Calculations on cotunnite (lead chloride) (space group Pnma, no. 62) with r2SCAN+D3 yield an atomic volume of 26 Å³/atom. Experimentally, it has a volume of 25.91 Å³/atom (diffraction).